Calculated properties

Compound, Space group, Case, Functional, Remark, Result, measured
GeSb2O5, Cmc21, -, DFT-HSE06, -, calculated band gap 3.62 eV, -
Li2VO3, C2/m, -, r2SCAN+U, -, net spin moment 0.00 Bohr magnetons per atom, -
RbBi2F7, Pmmn, -, DFT-PBEsol, -, volume 18.1 Å^3/atom, -
LaRh3B2, P6/mmm, -, time-dependent LDA, -, energy of the dominant peak in the electron energy-loss spectrum from time-dependent DFT 28.9 eV, -
Ca4Ga3Si5, P-6m2, -, DFT-r2SCAN, -, net spin moment 0.00 Bohr magnetons per atom, -
ZnSb2O3Cl2, Pnma, -, r2SCAN+rVV10, without LO-TO splitting, highest-frequency Γ mode without LO–TO splitting 802 cm^-1, -
LaHI2, P63/mmc, -, r2SCAN+D4, without LO-TO splitting, highest-frequency Γ mode without LO–TO splitting 858 cm^-1, -
TcSiP, Cmc21, -, DFT-r2SCAN, -, formation energy -0.45 eV/atom, -
TlBaI3, Pnma, temperature: 300, Boltzmann equation in r2SCAN+rVV10, -, BTE-calculated mean phonon thermal conductivity κph at 300 K using the r²SCAN functional 0.33 W/(m K), -
LiPb3InSe5, Cm, -, r2SCAN+rVV10, -, formation energy -0.76 eV/atom, -
CeRuPN, P4/nmm, -, DFT-r2SCAN, -, intrinsic resistivity at 300 K 36.1 uOhm cm, -
SnSb2Se5, C2/m, -, HSE06+D3, -, net spin moment 0.00 Bohr magnetons per atom, -
PbSnI4, C2/m, -, rev-vdW-DF2, -, volume 41.6 Å^3/atom, -
GaAlS2, C2/m, -, DFT-r2SCAN, -, calculated density 2.76 g/cc; signed distance to the hull of all other phases (positive above) 168 meV atom⁻¹; E_coh per atom 3.89 eV/atom, -
Y4Ni2Zn3, P2/m, -, DFT-r2SCAN, -, formation energy -0.38 eV/atom, -
LaPaO4, I41/amd, -, DFT-r2SCAN, without LO-TO splitting, highest-frequency Γ mode without LO–TO splitting 624 cm^-1, -
KScI3, P63/mmc, -, r2SCAN+rVV10, -, calculated density 4.07 g/cc; signed distance to the hull of all other phases (positive above) 48 meV atom⁻¹; E_coh per atom 3.29 eV/atom; density of states at the Fermi level 0.42 per eV per atom, -
Zr4H5, P-42m, -, DFT-r2SCAN, -, maximum phonon frequency ω_max at the Gamma point (no NAC) 1300 cm^-1; lowest optical phonon frequency 147 cm^-1; in-phase vibration frequency of H and its periodic replicas 1193 cm^-1, -
K2SnO3, Cmc21, -, "r2SCAN, of the electrons alone, at long wavelengths", -, optical refractive index 1.713; n_max − n_min 0.123, -
PbBr2, Fm-3m, -, DFT-HSE06, -, calculated direct gap Eg^dir 3.91 eV, "PbBr2 (Pnma): band gap = 4.1 eV (8 K, two-photon excitation spectroscopy)"
Cs8Hf4AsF21, P321, -, DFT-r2SCAN, -, net spin moment 0.00 Bohr magnetons per atom, -
MgInCl3, Cmcm, -, r2SCAN+rVV10, -, calculated density 3.39 g/cc; signed distance to the hull of all other phases (positive above) 6 meV atom⁻¹; E_coh per atom 3.42 eV/atom, -
FeAsS, P21, -, DFT-r2SCAN, -, static dielectric constant ε0 27.4, -
CsGaSI2, P-1, -, DFT-r2SCAN, -, volume 43.1 Å^3/atom, -
MgThS3, Cmcm, -, DFT-HSE06, -, volume 21.2 Å^3/atom, -
KCu2S2, I4/mmm, -, isotropic Eliashberg theory in PBEsol, -, isotropic Eliashberg Tc 0.0 K, -
K2TlAsS3, P213, -, r2SCAN+rVV10, -, calculated direct gap Eg^dir 2.21 eV, -
KAgTe, P4/nmm, -, r2SCAN+rVV10, -, static dielectric constant ε0 10.7, -
GaS, R-3m, -, r2SCAN+rVV10, -, volume 21.6 Å^3/atom, GaS (P63/mmc): volume = 21.57 Å³/atom (diffraction)
Rb2TiF6, P63mc, -, DFT-r2SCAN, -, net spin moment 0.00 Bohr magnetons per atom, -
RhPt2Bi3, P3m1, spin-restricted, r2SCAN+D4, -, calculated density 13.32 g/cc; density of states at the Fermi level 0.558 per eV per atom, -
Ga2SnSiS6, P1, -, r2SCAN+rVV10, without LO-TO splitting, highest-frequency Γ mode without LO–TO splitting 556 cm^-1, -